Calculated properties

Na2AuClBr2 (space group P3m1)
functional: DFT (PBEsol)
theoretical band gap Eg: 1.2 eV

4H-Ge (space group P63/mmc), +3% biaxial strain in the (10-10) plane, other dimensions held
functional: GFN1-xTB (tight binding)
remark: without LO-TO splitting
highest phonon wavenumber at q = 0 (without LO–TO splitting): 210 1/cm
experiment: unstrained Ge (diamond type, Fd-3m): highest zone-centre phonon = 301 cm⁻¹ (Raman scattering)

HfS2 (hafnium disulphide), free-standing 2D crystal
functional: DFT (PBE)
remark: without LO-TO splitting
highest phonon wavenumber at q = 0 (without LO–TO splitting): 316 1/cm

Ru5Ni (space group P-6m2), at the lattice parameters of Ru5Pt
functional: r2SCAN meta-GGA
N(E) within ~0.2 eV of EF: 0.997 states/eV per atom

CoSbS (space group P213), -1.5% uniaxial strain along [001], other dimensions held
functional: DFT (PBE)
nearest-neighbor distance averaged over all atoms: 2.370 Å
shortest Sb–neighbor distance in the first coordination shell: 2.505 Å
longest Sb–neighbour distance in the first coordination sphere: 2.534 Å

BaVO2S (space group Pmm2), AFM, alternating (010) planes
functional: DFT (PBEsol)
net spin moment: 0.0 μ_B/atom

InGaAlAs3 (space group Imm2), uniaxial strain ε = -1.5% along [010]
functional: DFT (PBE)
energy relative to the unstrained structure: 1.731 meV/atom
uniaxial stress (+ tensile, − compressive): -1.405 GPa

KBiHf2O6 (space group Amm2)
functional: r2SCAN meta-GGA
mean atomic volume: 14 A^3/atom

Zr2SnMoTe8 (space group P2/m)
functional: rVV10
remark: not the ground state
N(E) within ~0.4 eV of EF: 0.541 states/eV per atom
electron spin polarization in an energy window around EF: 14.47 %
max. atomic spin moment ms: 0.729 μB

SnO, sheet, +2% biaxial strain in its plane
functional: DFT (PBEsol)
softest optical mode frequency at q = 0 (negative if unstable): 106.6 1/cm

ordered CoGe0.25Si0.75 (space group R3)
functional: DFT-LDA
softest optical mode frequency at q = 0 (negative if unstable): 187.1 1/cm

ordered Sn0.5Si0.125Ge0.375 (space group P3m1), (0001) biaxial strain, ε = -1.5%
functional: GFN1-xTB (tight binding)
energy relative to the unstrained structure: 3.846 meV/atom
direction-averaged in-plane stress σip (positive for tension): -1.450 GPa

Hf3N4 (trihafnium tetranitride) (space group I-43d)
functional: DFT-LDA
theoretical band gap Eg: 1.8 eV
experiment: Hf3N4 (cubic (c-Hf3N4), I-43d): band gap = 1.8 eV

TaSiC2 (space group P63mc)
functional: MACE-MPA-0 (machine-learned potential)
mean atomic volume: 12 A^3/atom

Cu6Ir3Pt (space group P-6m2), under 8 GPa
functional: DFT (PBEsol)
change in cell volume: -3.192 %

ordered Hf0.5Zr0.5SeTe (space group Pm)
functional: PBE+D3(BJ)
N(E) within ~0.2 eV of EF: 0.219 states/eV per atom
direction-averaged Drude plasma frequency: 1.971 eV
(ρλ)_avg over directions: 55.15 10⁻¹⁶ Ω m²

CrVAs2Cl2 (space group P-6m2), on the lattice of CrTaAs2Cl2
functional: DFT-LDA
N(E) within ~0.4 eV of EF: 0.638 states/eV per atom
electron spin polarization in an energy window around EF: 26.62 %
max. atomic spin moment ms: 0.692 μB

indium(III) antimonide-I
functional: r2SCAN meta-GGA
Hill-averaged shear modulus GH: 22.15 GPa
VRH Young's modulus: 56.59 GPa
single-crystal elastic constant C11: 62.14 GPa
single-crystal elastic constant C12: 32.43 GPa
single-crystal elastic constant C44: 28.96 GPa
Poisson's ratio νH in the Hill approximation: 0.277
experiment: shear modulus = 23 GPa (isotropic average), Young's modulus = 61.9 GPa (zincblende, isotropic polycrystal average), C11 = 66.69 GPa (zincblende), C12 = 36.7 GPa (ZnS type, single crystal, adiabatic), C44 = 30.2 GPa (cubic, single crystal, 298 K), Poisson's ratio = 0.298 (isotropic average of measured elastic constants)

stannite copper manganese tin sulfide, (100) biaxial strain, ε = +0.75%
functional: DFT (PBE)
net spin moment: 0.6 μ_B/atom
experiment: unstrained Cu2MnSnS4 (I-42m): saturation moment per atom = 0.5875 μB (in a saturating field, 1.4 K, vibrating-sample magnetometry)

HfTaTiO6 (space group Imm2)
functional: SCAN
N(E) within ~0.2 eV of EF: 0.520 states/eV per atom
electron spin polarization in an energy window around EF: 99.18 %
max. atomic spin moment ms: 0.851 μB

Sr2TiSnO6 (space group Pmm2), under 5 GPa
functional: DFT-LDA
remark: doubtful
reciprocal of the direction-averaged inverse hole effective mass: 1.062 m₀

ordered As2S1.5Te1.5 (space group C2/m)
functional: r2SCAN+D3(BJ)
mean atomic volume: 25 A^3/atom

KNiSiO4 (space group P63)
functional: r2SCAN meta-GGA
net spin moment: 0.0 μ_B/atom

MoB2 (space group P63/mmc), +3% biaxial strain in the (11-20) plane
functional: AM05
N(E) within ~0.2 eV of EF: 0.217 states/eV per atom

W2SeTe3 (space group P3m1), +2.4% biaxial strain in the (0001) plane
functional: DFT-LDA
mean atomic volume: 24 A^3/atom

ordered NaCl0.5I0.5 (space group Amm2)
functional: DFT (PBE)
theoretical band gap Eg: 3.1 eV

SnTiO4 (space group F-43m)
functional: DFT (PBE)
mean atomic volume: 27 A^3/atom

ordered Sn1.5Ge1.5As4 (space group R-3m)
functional: r2SCAN meta-GGA
N(E) within ~0.4 eV of EF: 0.510 states/eV per atom

NiAs-type niobium(II) sulfide
functional: SCAN
mean atomic volume: 16 A^3/atom
experiment: volume = 15.42 Å³/atom (diffraction)

zinc-blende gallium(III) phosphide (space group F-43m)
functional: PET-OMAD-S (machine-learned potential)
mean atomic volume: 20 A^3/atom
experiment: volume = 20.24 Å³/atom (diffraction)

ordered MoS0.25Se1.75 (space group Pm), (001) biaxial strain, ε = +3%
functional: r2SCAN+D3(BJ)
longest S–neighbour distance in the first coordination sphere: 2.438 Å
ε⊥ (normal to the (001) plane): -1.254 %

CaMn2SbBi (space group P3m1), uniaxial strain ε = -0.8% along [11-20]
functional: DFT (PBEsol)
remark: doubtful
N(E) within ~0.2 eV of EF: 0.337 states/eV per atom